At the HSE level, BiCsHIn in P3m1 (biaxially strained by +2% in the (0001) plane) (remark: doubtful) shows a computed E_gap of 0.37 eV.
According to MVS, silicon(IV) sulfide in P6322 has a hole effective mass (harmonic mean over directions) of 0.844 m₀.
According to r²SCAN, Ga3MnSr in Pm-3m has an E_f of -0.36 eV atom⁻¹.
According to HSE, AsTeU in P4/nmm has a density of electronic states g(E) within roughly 0.2 eV on either side of the Fermi level of 0.326 states/eV per atom, an electron spin polarization in an energy window around EF of 35.60 % and a largest local magnetic moment (spin contribution) of 2.019 μ_B. In the lab, AsTeU (UGeTe type, I4/mmm) shows an ordered moment of 1.6 μB (for U).
At the r²SCAN+D3(BJ) level, Hf4S5Se5Ti in P3m1 (biaxially strained by +1% in the (0001) plane) shows a strain energy per atom of 2.292 meV/atom and an average in-plane stress (tensile positive) of 1.559 GPa.
At the HSE level, Al5Pd2Pt in I4/mmm (same cell size and shape as Al5PtNi2) shows a computed E_gap of 0.00 eV.
According to HSE, CsLaGe2O6 in P4/mmm has a computed direct band gap of 1.115 eV.
According to rev-vdW-DF2, niobium disulphide in P63mc has a computed E_gap of 0.00 eV. Experimentally, NbS2 (P63/mmc) has a band gap of 0 eV (a metal, no gap).
According to TASK, Rh7V in P-6m2 has a density of electronic states g(E) within roughly 0.2 eV on either side of the Fermi level of 1.116 states/eV per atom.
At the r²SCAN level, BiK4Na2Sb in P-6m2 shows a C13 of 6.18 GPa, a C33 of 28.38 GPa, a C44 of 7.97 GPa, a Poisson's ratio νH in the Hill approximation of 0.224, a longitudinal acoustic velocity (polycrystalline average) of 3.153 km s⁻¹ and a transverse acoustic velocity vT in polycrystalline form of 1.880 km s⁻¹.
At the BEEF-vdW level, BCoIr2Mg in P4/mmm shows a density of electronic states g(E) within roughly 0.2 eV on either side of the Fermi level of 0.712 states/eV per atom.
At the HSE level, Cs2SnBr4I2 in I4/mmm shows an E_f of -1.31 eV atom⁻¹.